Compound, Space group, System, Theory, Remark, Result, experimental value
Ag2GeSTe2, Cmc21, -0.8% uniaxial strain along [100], DFT (r2SCAN), -, lattice constant a 13.09 Å; lattice constant b 7.420 Å; lattice constant c 6.880 Å; density 5.722 g/cm³; mean distance to the nearest neighbour 2.470 Å; shortest distance from Ag to its first shell of neighbours 2.545 Å, -
Hf2Ir2Co2InGa, No. 115, -2% (001) biaxial strain, DFT (r2SCAN), -, lattice constant a 4.482 Å; lattice constant c 6.038 Å; density 14.29 g/cm³; mean distance to the nearest neighbour 2.673 Å; shortest distance from Ir to its first shell of neighbours 2.687 Å; longest distance from Ir to its first shell of neighbours 3.171 Å, -
C8H18N2O4, No. 12, under 1 GPa, r2SCAN+D3(BJ), -, lattice constant a 13.30 Å; lattice constant b 6.562 Å; lattice constant c 5.653 Å; density 1.422 g/cm³; mean distance to the nearest neighbour 1.117 Å; shortest distance from H to its first shell of neighbours 1.061 Å, "C8H18N2O4 (C2/m): a = 13.17, b = 7.182, c = 5.798 Å (single crystal, 298 K, single-crystal X-ray diffraction, on the paper's own axes)"
Ge4Si7C, No. 156, +1.5% (0001) biaxial strain, DFT (r2SCAN), -, lattice constant a 3.847 Å; lattice constant c 18.55 Å; density 3.487 g/cm³; mean distance to the nearest neighbour 2.296 Å; shortest distance from C to its first shell of neighbours 2.014 Å; longest distance from C to its first shell of neighbours 2.287 Å, -
ZrSeTe, No. 156, +1.2% (0001) biaxial strain, r2SCAN+rVV10, -, lattice constant a 3.925 Å; lattice constant c 19.42 Å; density 5.725 g/cm³; mean distance to the nearest neighbour 2.796 Å; shortest distance from Te to its first shell of neighbours 2.895 Å; longest distance from Te to its first shell of neighbours 2.921 Å, -
GeSiC, No. 46, under 6 GPa, DFT (r2SCAN), -, lattice constant a 2.574 Å; lattice constant b 5.153 Å; lattice constant c 11.72 Å; density 4.818 g/cm³; mean distance to the nearest neighbour 1.847 Å; shortest distance from Si to its first shell of neighbours 1.901 Å, -
BaF2, P63/mmc, -, DFT (r2SCAN), -, lattice constant a 4.400 Å; lattice constant c 5.989 Å; density 5.799 g/cm³; mean distance to the nearest neighbour 2.676 Å; shortest distance from Ba to its first shell of neighbours 2.540 Å; longest distance from Ba to its first shell of neighbours 2.540 Å, "BaF2 (phase not stated): density = 4.886 g/cm³ (single crystal, cubic m3m)"
CuNCO, No. 8, "ε_[010] = +1.2%, uniaxial", DFT (r2SCAN), -, lattice constant a 6.619 Å; lattice constant b 11.59 Å; lattice constant c 5.557 Å; density 3.290 g/cm³; mean distance to the nearest neighbour 1.370 Å; shortest distance from O to its first shell of neighbours 1.177 Å, -
ZrTi2GeO8, No. 8, under 2.5 GPa, DFT (r2SCAN), -, lattice constant a 10.57 Å; lattice constant b 3.796 Å; lattice constant c 7.554 Å; density 4.545 g/cm³; mean distance to the nearest neighbour 1.909 Å; shortest distance from O to its first shell of neighbours 1.861 Å, -
In2GaAs3, I4/mmm, -, DFT (r2SCAN), -, lattice constant a 3.951 Å; lattice constant c 16.70 Å; density 6.678 g/cm³; mean distance to the nearest neighbour 2.743 Å, -
ZrMo3S8, No. 44, -1% (010) biaxial strain, r2SCAN+D3(BJ), -, lattice constant a 3.220 Å; lattice constant b 24.52 Å; lattice constant c 5.621 Å; density 4.755 g/cm³; mean distance to the nearest neighbour 2.418 Å; shortest distance from S to its first shell of neighbours 2.402 Å, -
Cd2Mg3S3Se2, Imm2, -, DFT (r2SCAN), -, lattice constant a 4.143 Å; lattice constant b 4.158 Å; lattice constant c 29.05 Å; density 3.662 g/cm³; mean distance to the nearest neighbour 2.499 Å; shortest distance from Cd to its first shell of neighbours 2.557 Å, -
Ta3Pd, No. 65, under 4 GPa, DFT (r2SCAN), -, lattice constant a 3.447 Å; lattice constant b 4.412 Å; lattice constant c 8.822 Å; density 16.07 g/cm³; mean distance to the nearest neighbour 2.749 Å; shortest distance from Ta to its first shell of neighbours 2.732 Å, -
Bi2SbS2, No. 12, +3% (001) biaxial strain, hybrid DFT (HSE06), -, lattice constant a 11.98 Å; lattice constant b 4.302 Å; lattice constant c 12.73 Å; density 6.745 g/cm³; mean distance to the nearest neighbour 2.617 Å; shortest distance from Sb to its first shell of neighbours 2.823 Å, -
NbW6Al, No. 123, +0.8% (001) biaxial strain, DFT (r2SCAN), -, lattice constant a 4.522 Å; lattice constant c 6.320 Å; density 15.71 g/cm³; mean distance to the nearest neighbour 2.754 Å; shortest distance from Nb to its first shell of neighbours 2.750 Å; longest distance from Nb to its first shell of neighbours 2.750 Å, -
BaSbH, P1, +1.5% biaxial strain in the (010) plane, DFT (PBEsol), -, lattice constant a 5.445 Å; lattice constant b 5.416 Å; lattice constant c 6.638 Å; density 5.102 g/cm³; mean distance to the nearest neighbour 2.142 Å; shortest distance from Sb to its first shell of neighbours 2.674 Å, -
BaLuCuFeO5, No. 99, -, DFT (r2SCAN), not the ground state, lattice constant a 3.849 Å; lattice constant c 7.718 Å; density 7.432 g/cm³; mean distance to the nearest neighbour 2.062 Å; shortest distance from Cu to its first shell of neighbours 1.931 Å; longest distance from Cu to its first shell of neighbours 1.931 Å, "a = 3.857, c = 7.646 Å (powder XRD)"
Co3RuNi4Si4, No. 2, -1% (100) biaxial strain, DFT (r2SCAN), -, lattice constant a 6.303 Å; lattice constant b 6.222 Å; lattice constant c 7.792 Å; density 8.026 g/cm³; mean distance to the nearest neighbour 2.279 Å; shortest distance from Si to its first shell of neighbours 2.240 Å, -
CSe2, No. 136, under 4.5 GPa, r2SCAN+rVV10, -, lattice constant a 4.932 Å; lattice constant c 5.547 Å; density 4.183 g/cm³; mean distance to the nearest neighbour 1.683 Å; shortest distance from Se to its first shell of neighbours 1.683 Å; longest distance from Se to its first shell of neighbours 1.683 Å, -
Cs4Mg2Cd2Sb3As, No. 42, under 0.5 GPa, DFT (r2SCAN), -, lattice constant a 9.657 Å; lattice constant b 9.700 Å; lattice constant c 17.79 Å; density 4.964 g/cm³; mean distance to the nearest neighbour 3.144 Å; shortest distance from Sb to its first shell of neighbours 2.926 Å, -
HfTiMn2Cu8Ga4, No. 139, -, DFT (r2SCAN), -, lattice constant a 6.000 Å; lattice constant c 12.00 Å; density 8.637 g/cm³; mean distance to the nearest neighbour 2.572 Å, -
Fe2Ni5Pd5, No. 47, "Pmmm ordered phase, 67% dissimilar pairs", DFT (r2SCAN), -, lattice constant a 3.604 Å; lattice constant b 3.787 Å; lattice constant c 11.22 Å; density 10.16 g/cm³; mean distance to the nearest neighbour 2.566 Å, -
TaSiC2, No. 156, +0.8% (0001) biaxial strain, DFT (r2SCAN), -, lattice constant a 3.248 Å; lattice constant c 27.18 Å; density 7.791 g/cm³; mean distance to the nearest neighbour 1.966 Å; shortest distance from Ta to its first shell of neighbours 2.040 Å; longest distance from Ta to its first shell of neighbours 2.210 Å, -
MnNi5Fe2, No. 139, -2% (001) biaxial strain, DFT (PBEsol), -, lattice constant a 3.438 Å; lattice constant c 14.36 Å; density 9.002 g/cm³; mean distance to the nearest neighbour 2.431 Å; shortest distance from Ni to its first shell of neighbours 2.431 Å; longest distance from Ni to its first shell of neighbours 2.497 Å, -